Within r²SCAN+rVV10, GaBNSb in P3m1 (at 4.5 GPa) is found to have a cell parameter a of 3.211 Å, a cell length c of 19.65 Å, a theoretical density of 6.143 g/cm³, an average nearest-neighbor distance of 1.976 Å, a shortest Ga–neighbor distance in the first coordination shell of 1.896 Å and a maximum distance from Ga to its first-shell neighbors of 3.417 Å. Within DFT-PBEsol, the zirconium cobalt nickel silicide Zr4Co3NiSi4 in I-42m (biaxially strained by +0.5% in the (001) plane) (remark: doubtful: the smearing may have much effect on the result) is found to have a magnetization M of 0.21 μ_B/atom. ZnSnP14 in Pnma (+1.5% uniaxial strain along [010]) was studied in DFT-HSE06, where its calculated smallest direct gap equals 1.918 eV, its strain energy equals 2.639 meV/atom and its σ (uniaxial, tension positive) equals 2.581 GPa. In experiments on unstrained ZnSnP14 (Pnma), the band gap is 1.6 eV. dimanganese boride (Mn2B) in I4/mcm (at 8 GPa) was studied in optB88-vdW, where its density of states within about 0.2 eV of the Fermi energy equals 0.791 states/eV per atom. A sheet of BiOI (+0.75% biaxial strain in its plane) was studied in rSCAN, where its effective mass of electrons equals 0.19 m_0. Within DFT (LDA), V7Ir in Im-3m is found to have a volume per atom of 12.7 Å³ per atom. orthorhombic indium(III) tungstate (biaxially strained by +3% in the (001) plane) was studied in DFT-HSE06, where its calculated bandgap equals 6.00 eV. Within rVV10, C4H6N2Te2Si in Pmmn (at 1 GPa) is found to have a calculated smallest direct gap of 2.278 eV. Within DFT-PBEsol, Nb in Im-3m is found to have a density of states within about 0.2 eV of the Fermi energy of 1.512 states/eV per atom and a Fermi-surface average of v_F of 5.660 10⁵ m/s. Ba2AgMg4Al3 in P-4m2 was studied in DFT-r2SCAN, where its volume per atom equals 27.6 Å³ per atom. Sc5Ga3N8 in C222 was studied in DFT-PBEsol, where its E_f equals -1.31 eV per atom. Within vdW-DF3-opt1, the titanium tin platinum selenide TiSnPtSe6 in P3m1 (+2% axial strain along [1-100] at fixed cross-section) is found to have a density of states within about 0.2 eV of the Fermi energy of 0.227 states/eV per atom. Within rev-vdW-DF2, the niobium selenide Nb2Se in P4/nmm is found to have a density of states within about 0.2 eV of the Fermi energy of 0.657 states/eV per atom. intermetallic Ba4Pd2Au in R-3m was studied in PET-OMAD-S (machine-learned potential), where its second-order elastic constant C44 equals 15.06 GPa, its Poisson's ratio (Hill) equals 0.340, its polycrystalline longitudinal elastic wave velocity v_l equals 2.499 km s⁻¹, its polycrystalline shear wave velocity equals 1.230 km s⁻¹ and its Debye temperature Θ_D from the average sound velocity equals 128.9 K. Within DFT-r2SCAN, Co4In3Ge in P4/mmm (at 10 GPa) is found to have a density of states within about 0.2 eV of the Fermi energy of 0.416 states/eV per atom, a DOS spin polarization near E_F of 8.28 % and a maximum site-projected spin moment of 0.746 μ_B. intermetallic Ru2Al3 in I4/mmm (under uniaxial strain of +1.5% in the [100] direction) was studied in HSEsol, where its calculated bandgap equals 0.00 eV. In4Al2P5As in P3m1 ((0001) plane strained biaxially by +1.6%, remaining dimensions unchanged) was studied in DFT-PBEsol, where its harmonic average of the effective mass of holes over crystal directions equals 0.183 m_0, its strain energy equals 6.364 meV/atom and its avg. in-plane stress (+ = tension) equals 2.553 GPa. Within DFT-HSE06, Mg5CoNi2O8 in P4/mmm (remark: not the ground state) is found to have a calculated bandgap of 2.62 eV. Within HSEsol, α-Ti3C2Si (biaxially strained by +3% in the (10-10) plane) is found to have a calculated bandgap of 0.00 eV. Measurements on unstrained Ti3C2Si (P63/mmc) find a band gap of 0 eV (a metal, no gap). Within DFT-r2SCAN, RbNCO in R3m (on the lattice of KNCO) is found to have a lowest zone-center optical phonon frequency (negative if imaginary) of 150.6 cm-1, a mean clamped-ion dielectric constant of 2.153, a long-wavelength index of refraction (isotropic average) of 1.467 and a n_e − n_o of 0.224. Within DFT-PBEsol, LaGaH4F2 in I4/mmm (cell parameters taken from LuGaH4F2) is found to have an average nearest-neighbor distance of 1.764 Å and a mean bond length between the La site and its 6 nearest neighbours of 2.143 Å. Within DD-RSH-CAM, chalcopyrite magnesium germanium diphosphide (at 1.5 GPa) is found to have a calculated bandgap of 2.06 eV. In experiments on MgGeP2 (sphalerite, F-43m) at ambient pressure, the band gap is 2.0 eV. palladium monogermanide (PdGe) in Cmcm was studied in DFT-PBEsol, where its bulk modulus equals 143 GPa. Within DFT-r2SCAN, intermetallic La3YAu4Pb4 in C2/m is found to have an E_f of -0.76 eV per atom. the silver aluminum gallium selenide Ag2AlGaSe4 in I-4 (biaxially strained by +1.6% in the (001) plane) was studied in SCAN, where its calculated smallest direct gap equals 1.165 eV. intermetallic TiMo2Cu in P4mm was studied in DFT-r2SCAN, where its volume per atom equals 14.8 Å³ per atom. Within TASK, the hafnium copper fluoride HfCuF6 in R-3m (cell parameters taken from HfAgF6) is found to have a magnetization M of 0.12 μ_B/atom. intermetallic Ti3RuZn2 in P4/mmm (under uniaxial strain of +1% in the [001] direction) was studied in DFT-PBEsol, where its volume per atom equals 14.7 Å³ per atom. intermetallic Ta4Nb7 in P-1 was studied in DFT-PBEsol, where its volume per atom equals 17.6 Å³ per atom. intermetallic Mo2Ru7Co3 in Pm was studied in PBEsol+DMFT, where its largest paramagnetic-state d-shell local moment at long times equals 0.398 μ_B, its largest unscreened (instantaneous) d-shell local moment equals 1.768 μ_B and its quasiparticle mass renormalisation equals 1.354. Within mBEEF, CaOF in C2/m (+3.6% biaxial strain in the (001) plane) is found to have an effective mass of electrons of 1.36 m_0. Within DFT-PBEsol, Ta3Sn in Pm-3n (+2% uniaxial strain along [111]) is found to have a density of states within about 0.2 eV of the Fermi energy of 1.101 states/eV per atom, a strain energy of 1.713 meV/atom and a σ (uniaxial, tension positive) of 1.104 GPa.